Simulation summary

Mg$_{4}$IrRh$_{3}$ (R$\bar{3}$m); r2SCAN+D3(BJ); near-Fermi-level density of states (DOS, window half-width ≈ 0.2 eV) 0.593 states/eV per atom
YNi2In (P63/mmc), (10-10) surface, 7.5 Å film; HSE12s; vacuum work function 3.51 eV
HfZrTiPdNi$_{3}$As$_{4}$ (P1); HISS+SOC; calculated electronic gap between occupied and empty levels 0.000 eV
Sr2CuP2O8 (C2/m), (001) surface, 6.3 Å film; PBEsol+SOC (remark: not the ground state); magnetic moment per atom 0.08 Bohr magnetons per atom
Sc$_{2}$NS (P6$_{3}$/mmc), neutral nitrogen-on-sulfur antisite, periodic cell with 32 atoms; AM05; near-Fermi-level density of states (DOS, window half-width ≈ 0.4 eV) 0.344 states/eV per atom
Zr$_{2}$Ta$_{2}$WC$_{5}$ (C2/m), neutral hydrogen interstitial, periodic cell with 30 atoms; r²SCAN; near-Fermi-level density of states (DOS, window half-width ≈ 0.4 eV) 0.281 states/eV per atom
CaYSe2 (R-3m), Cl substituting for Se, 1 in 14; GGA-PBEsol; substitution energy E$_{sub}$ 0.88 eV
MgSc$_{2}$Ir (P4/mmm); GGA-PBEsol; volume 19.9 Å³ per atom
MgZnSn6O8, sheet; LAK (remark: doubtful); CBM depth below vacuum 2.22 eV
Y$_{3}$TiGa$_{12}$ (P4/mmm), neutral nitrogen interstitial, 32-atom cell, chemical potentials of the pure elements; HSE (remark: doubtful: it includes the strain energy of another functional's geometry); defect formation energy 0.82 eV
KI (Fm-3m); PET-OMAD-S (machine-learned potential); volume 43.0 Å³ per atom [measured: volume 43.78 Å³/atom (diffraction)]
Tl2ZrBr6 (R-3), sheet, 2 layers; DFT-LDA; valence band maximum below the vacuum level 6.85 eV
Mg2Co3Ga, (10-10) film, about 8 Å thick (on the ordered crystal's own axes), with Ru for the outermost Co; GGA-PBEsol; vacuum work function 3.95 eV
YCuOSe (P4/nmm), Zn substituting for Cu, 1 in 8; r2SCAN+D3(BJ)-ATM; substitution energy E$_{sub}$ 1.37 eV
MgPd$_{4}$In$_{3}$ (I4/mmm), magnesium-site aluminum, 1 in every 4 substituted; HSE; near-Fermi-level density of states (DOS, window half-width ≈ 0.4 eV) 0.266 states/eV per atom
ordered SnS$_{0.5}$Se$_{1.5}$ (P1); optPBE-vdW; calculated largest energy gap near the Fermi level 0.730 eV; calculated electronic gap between occupied and empty levels 0.730 eV
NaScPb$_{2}$O$_{6}$ (R3), neutral lead-site vacancy (site 1 of 2), 30-atom cell, chemical potentials of the pure elements; HSE (remark: doubtful: it includes the strain energy of another functional's geometry); defect formation energy 8.54 eV
CaLa$_{4}$Au$_{5}$(1 1 0) slab (P4/mmm), t$_{film}$ = 10.4 Å; GGA-PBEsol; E$_{surf}$ 0.78 J/m²
ZrNbCN (Pmm2), neutral Nb vacancy (next to 4 C and 2 N), 32-atom cell, from the pure elements; DFT-LDA (remark: doubtful: it includes the strain energy of another functional's geometry); defect formation energy 4.75 eV
LaTiO$_{3}$ (C2/m); AM05; near-Fermi-level density of states (DOS, window half-width ≈ 0.2 eV) 0.278 states/eV per atom
theta-Al$_{2}$O$_{3}$; r²SCAN; formation energy per atom -3.35 eV per atom [measured: Al2O3 (rhombohedral, R-3c): formation enthalpy -1675.7 kJ/mol, or -3.4735 eV/atom (298 K)]
Cr$_{2}$Ti$_{3}$CN$_{4}$ (R3m); HISS; largest atomic spin magnetic moment 2.574 Bohr magnetons
PbS(11$\bar{2}$0) slab (P6$_{3}$/mmc), t$_{film}$ = 10.2 Å; HSE; CBM depth below vacuum 4.23 eV [measured: PbS (Fm-3m): electron affinity 4.6 eV (300 K)]
PbSn4Se5 (C2/m), (100) surface, 18.3 Å film; HSE (remark: doubtful: the cells may differ in a second way, such as a distortion that only some of them made, so their differences needn't come from the stated change); valence band maximum below the vacuum level 4.70 eV
Cu$_{3}$Al$_{2}$GaTe$_{6}$ (P31m); GGA-PBEsol; volume 27.0 Å³ per atom
SnGe3 (Pmm2), neutral Ge vacancy (next to 2 Ge and 2 Sn), 32-atom cell; r²SCAN; average nearest-neighbor outward relaxation at the defect site -0.426 Å; maximum change in position of a host atom 0.522 Å
NaYO$_{2}$ (C2/c), neutral sodium-on-yttrium antisite (site 2 of 2), 32-atom cell, chemical potentials of the pure elements; SOGGA (remark: doubtful: it includes the strain energy of another functional's geometry); defect formation energy 8.83 eV
Cu2CdSiS4 (I-42m); DFT-LDA; direction-averaged hole mass m$_{h}$ (harmonic mean) 0.464 m0; G$_{H}$ 32.77 GPa; polycrystalline Young's modulus (Hill) 87.84 GPa; elastic constant C$_{11}$ 121.9 GPa; elastic constant C$_{12}$ 83.12 GPa
Mg2TiO4 (Pbam), Nb substituting for Ti, 1 in 4; HSE (remark: doubtful); total magnetic moment per cell 1 Bohr magnetons
Ba$_{2}$CuO$_{3}$ (Immm), copper-site tin, 1 in every 5 substituted; rMS-RPBEl (remark: doubtful: it includes the strain energy of another functional's geometry); substitution energy E$_{sub}$ -0.23 eV
Sc$_{6}$PtTe$_{2}$ (P31m), neutral nitrogen interstitial, 27-atom cell, chemical potentials of the pure elements; r²SCAN; defect formation energy -2.16 eV
Ru (R$\bar{3}$m); HSE; near-Fermi-level density of states (DOS, window half-width ≈ 0.2 eV) 0.675 states/eV per atom; average electron speed at the Fermi level 6.711 10⁵ m/s